LuAgMgS3 (P3m1) | HSE | computed band gap E_g: 1.65 eV
Sr₂LiNaH₆ (Fm-3m) | HSE | computed band gap E_g: 2.69 eV
GaGeSe (R-3m) | an optimally tuned hybrid with spin-orbit coupling | computed band gap E_g: 1.13 eV
Cs₄N₉Br (Im-3), start: r²SCAN | GW (G0W0 from r²SCAN) | computed band gap E_g: 6.40 eV
AcTeBr (Pmmn) | HSE | computed band gap E_g: 3.00 eV
Ta₂O₃Cl₄ (C2/m) | HSE | computed band gap E_g: 4.04 eV
Sr₂Ba (I4/mmm) | r²SCAN | computed band gap E_g: 0.00 eV
Zn₃LaP₃ (P6₃/mmc) | r²SCAN+rVV10 | computed band gap E_g: 0.32 eV [measured: band gap = 0.4 eV (hexagonal ScAl3C3-type, powder, UV-Vis diffuse reflectance)]
KBeBO3 (C2/m) | r²SCAN+rVV10 | computed band gap E_g: 5.01 eV
PbMg₃S (Pm-3m) | r²SCAN+rVV10 | computed band gap E_g: 0.00 eV
AlMg₄NaP₄ (C2/m) | HSE | computed band gap E_g: 1.47 eV
In₃PTe₂ (R3m) | HSE | computed band gap E_g: 1.16 eV
AgSe₂ (Pa-3) | r²SCAN | computed band gap E_g: 0.00 eV
TeF₅ (P1) | HSE | computed band gap E_g: 5.32 eV
Ti₂DyNaO₆ (R3) | HSE (remark: 4f levels left out) | computed band gap E_g: 4.57 eV
SnSeS (P2₁/m) | r²SCAN+rVV10 | computed band gap E_g: 1.04 eV [measured: SnSeS (alloy, P-3m1): band gap = 1.59 eV (nanostructure, diffuse reflectance)]